First-principles data

crystal & space group & system & functional & remark & calculated band gap [eV] & experiment \\
\hline
intermetallic Cd$_2$Zn$_3$Ga$_3$ & R32 & +3% biaxial strain in the (0001) plane & DFT (PBEsol) & - & 0.0 & - \\
MgHgSeTe & P3m1 & - & hybrid DFT (HSE06) & - & 0.3 & - \\
KBiSTe & R3m & R3m order with 33% unlike pairs & WC & doubtful: a label or description may not fit the structure that was computed & 1.3 & - \\
Ag3CuRu2 & Amm2 & +1.5% biaxial strain in the (001) plane, other dimensions held & DFT (r2SCAN) & - & 0.0 & - \\
ordered Sn$_{0.4}$Ge$_{0.3}$Si$_{0.3}$ & Imm2 & -4.5% biaxial strain in the (001) plane & DFT (PBEsol) & - & 0.0 & - \\
CdSc2HfO6 & P-6m2 & - & DFT (r2SCAN) & - & 0.0 & - \\
Ge$_4$Si$_5$C$_3$ & Pm & at 12 GPa & DFT (r2SCAN) & - & 0.0 & - \\
Mg$_2$Pb$_3$SSe$_4$ & R3m & - & hybrid DFT (HSE06) & - & 1.2 & - \\
PbMg4S3Se2 & I4mm & - & r2SCAN-L & - & 1.2 & - \\
HfGeO$_4$ & Pmmn & on the lattice of HfTiO4 & AM05 & - & 0.9 & - \\
TiSn$_2$S$_3$Se$_3$ & R3 & -2% uniaxial strain along [11-20] & vdW-DF2 & - & 0.0 & - \\
ilmenite-type CaSnO$_3$ & - & - & GLLB-SC & - & 5.8 & band gap = 4.4 eV (powder, optical absorption) \\
CuCdGaS$_3$ (copper cadmium gallium sulfide) & Cc & P1 order with 71% unlike pairs & HSE12 & - & 1.9 & - \\
Sb$_4$AlP$_5$ & I-4m2 & - & hybrid DFT (HSE06) & - & 0.0 & - \\
Mo$_3$TaSe$_4$Te$_4$ & Pm & - & hybrid DFT (HSE06) & - & 0.0 & - \\
K$_4$CuAgSbBi & Cm & +0.5% uniaxial strain along [001] & hybrid DFT (HSE06) & - & 1.5 & - \\
ordered HfZrMo$_{0.75}$W$_{0.25}$Ir & P-43m & +1.5% biaxial strain in the (001) plane & hybrid DFT (HSE06) & - & 0.0 & - \\
Al2Te3 & I41md & +1.2% uniaxial strain along [110] & revPBE0 & - & 3.1 & unstrained Al2Te3 (hexagonal, P63mc): band gap = 2.3 eV \\
orthorhombic perovskite MgTiO$_3$ & Pnma & - & RS-DDH & - & 4.0 & MgTiO3 (geikielite, R-3): band gap = 3.7 eV \\
ordered Mg$_{0.5}$Zn$_{1.5}$RhSi & P3m1 & - & DFT (PBEsol) & - & 0.0 & - \\
intermetallic Ru$_6$In$_5$Sn & Cmmm & - & DFT (PBEsol) & - & 0.0 & - \\
ordered In$_{0.5}$Ga$_{0.5}$As$_{0.25}$Sb$_{0.75}$ & R-3m & -1.5% uniaxial strain along [0001] & hybrid DFT (HSE06) & - & 0.0 & - \\
intermetallic CrPd$_2$ & Cmcm & - & PBEsol+DMFT & not the ground state & 0.0 & - \\
FeBi$_2$F$_8$ (iron bismuth fluoride) & C2/m & +1% biaxial strain in the (001) plane & r2SCAN0 & - & 4.2 & - \\